Formula; Space group; System; experimental value; Functional; Remark; Result
cubic ZnO2; No. 205; substitutional iron on the zinc site (FeZn), Fe doping level: 12.5%; ZnO2 (Pa-3): band gap = 4.5 eV (nanostructure, optical measurement); HSE06 hybrid DFT; doubtful: the run may have ended in a false, metastable or unconverged electronic or spin state; "calculated largest energy gap near the Fermi level 2.918 eV; calculated energy gap between occupied and unoccupied states 2.918 eV; net spin magnetisation per cell 2 μB; maximum atom-resolved spin moment 1.911 μB"
tetragonal YTaAl(100) slab; No. 129; 8.1 Å thin film; -; HSE06 hybrid DFT; -; WF 3.48 eV
Hf3Zn2; P4/mmm; (110) surface, 9.1 Å film; -; PET-OMat-S (machine-learned potential); -; surface formation energy 1.63 J m-2
CoCu3Al6; P3m1; -; -; TM; -; density of states N(E) averaged over approximately E_F ± 0.4 eV 0.209 states/eV per atom
CaSc2Cu9; C2/m; -; -; HSEsol; doubtful: the k-mesh, or the interpolation on it, may be too coarse; density of states N(E) averaged over approximately E_F ± 0.4 eV 0.469 states/eV per atom
tetragonal Co3Pd5; No. 123; -; -; HLE17; -; "density of states N(E) averaged over approximately E_F ± 0.4 eV 0.605 states/eV per atom; spin polarisation of the electronic states near the Fermi level -63.23 %; maximum atom-resolved spin moment 2.086 μB"
cubic Mg8SiGe3; No. 221; neutral germanium vacancy (VGe), supercell of 24 atoms; -; r2SCAN meta-GGA; -; "mean radial displacement of the defect's first coordination shell (positive outward) -0.039 angstrom; maximum change in position of a host atom 0.039 angstrom"
PdCu5Ag3; Imm2; -; -; optB86b-vdW; doubtful: it includes the strain energy of another functional's geometry; excess enthalpy over a mechanical mixture of I4/mmm PdCu8 and I4/mmm PdAg8 73.31 meV/atom
Ga2SnI6; R3; sheet, 2 layers; -; DFT-LDA; -; VBM depth below vacuum 6.07 eV
ZnIn2Se4; -; 2D sheet; -; HSE03; doubtful; VBM depth below vacuum 6.76 eV
tetragonal Ca5Mg4Al(110) slab; No. 123; 8.2 Å thin film; -; MS0; -; WF 3.11 eV
tetragonal ZrFe4Si2(100) slab; No. 136; 10.3 Å thin film; -; HSE06 hybrid DFT; doubtful; WF 4.68 eV
monoclinic Pd3Ni3Ag2Sn4; No. 10; neutral palladium vacancy (VPd) (14-fold site), 24-atom supercell, elemental reference states; -; optB88-vdW; doubtful: it includes the strain energy of another functional's geometry; energy of formation 0.20 eV
monoclinic As4O2SeS3; No. 8; -; -; HSE06+D3; -; "volumetric mass density 4.266 g/cm³; mean NN distance 2.104 angstrom; lattice constant a 10.74 angstrom; lattice parameter b 3.859 angstrom; length of lattice vector c 9.746 angstrom; angle β between the conventional lattice vectors a and c 102.4 °"
tetragonal Be2SnSiAs4; No. 82; substitutional bismuth on the arsenic site (BiAs), Bi doping level: 5%; -; HSE06 hybrid DFT; -; "calculated largest energy gap near the Fermi level 1.161 eV; calculated energy gap between occupied and unoccupied states 1.161 eV"
delta-Pd2Al3; No. 164; substitutional beryllium on the palladium site (BePd), 1 out of 18; -; DFT-LDA; doubtful: it includes the strain energy of another functional's geometry; substitution energy E_sub 2.23 eV
rhombohedral Y6UO12; No. 148; neutral yttrium vacancy (VY), 38-atom supercell, elemental reference states; -; DFT (PBEsol); -; energy of formation 13.78 eV
cubic Sc4Zr3TiCo8; No. 221; -; -; DFT (PBEsol); doubtful; magnetization M 0.08 μ_B/atom
tetragonal ScNbPd6; No. 123; -; -; WC; -; density of states N(E) averaged over approximately E_F ± 0.4 eV 0.477 states/eV per atom
monoclinic Sc3ZrO6; No. 11; -; -; DFT-LDA; -; density of states N(E) averaged over approximately E_F ± 0.4 eV 0.117 states/eV per atom
BaY3Ru; P63/mmc; -; -; HISS; -; calculated bandgap energy 0.00 eV
cubic MgFeIr2(110) slab; No. 225; 6.4 Å thin film; -; r2SCAN meta-GGA; doubtful; orbital moment m_orb of the most strongly magnetic element 0.101 μB
trigonal W5Cr3N8; No. 156; substitutional carbon on the nitrogen site (CN) (site 1 of 8), C doping level: 4.17%; -; DFT (PBEsol); -; "density of states N(E) averaged over approximately E_F ± 0.4 eV 0.526 states/eV per atom; spin polarisation of the electronic states near the Fermi level 19.13 %; net spin magnetisation per cell 15.95 μB; maximum atom-resolved spin moment 1.520 μB"
Mo3Ru2Ni; P-6m2; neutral Ni vacancy, 54-atom cell; -; HSE06 hybrid DFT; -; density of states N(E) averaged over approximately E_F ± 0.4 eV 0.623 states/eV per atom
Pd4AgSn; -; (100) slab, roughly 8 angstroms thick, using the ordered phase's crystallographic axes, outermost palladium atoms replaced by nickel; -; HSE06 hybrid DFT; -; "density of states N(E) averaged over approximately E_F ± 0.2 eV 0.239 states/eV per atom; spin polarisation of the electronic states near the Fermi level 17.40 %; maximum atom-resolved spin moment 0.940 μB"
La2Pt2SiGe3; Amm2; -; -; DFT (PBEsol); -; "longitudinal wave speed c_L in a polycrystal 4.388 km s⁻¹; transverse sound velocity v_t of the polycrystalline aggregate 2.319 km s⁻¹; elastic-constant Debye temperature T_D 282.8 K"
Y2Pt2In3; C2/m; (001) surface, 6.8 Å film; -; HISS; -; density of states N(E) averaged over approximately E_F ± 0.2 eV 0.484 states/eV per atom
tetragonal K2MnCl4Br2; No. 139; -; -; PBEsol+DMFT; -; "highest long-lived on-site d-electron moment in the paramagnetic (PM) phase 3.301 μB; largest instantaneous d-shell magnetic moment 3.509 μB"
trigonal Cd2Zn6S5Te3; No. 156; -; -; HSE06 hybrid DFT; -; "calculated largest energy gap near the Fermi level 0.581 eV; calculated energy gap between occupied and unoccupied states 0.581 eV"
tetragonal Ag3AsS4; No. 121; -; Ag3AsS4 (Pmn21): volume = 22.33 Å³/atom (diffraction); DFT (PBEsol); -; average volume per atom 21.9 Å³ per atom
monoclinic SrCa4O5; No. 12; -; -; DFT (PBEsol); -; bulk modulus B_0 109 GPa
Sc5Bi; Cmmm; -; -; DFT (PBEsol); -; calculated bandgap energy 0.00 eV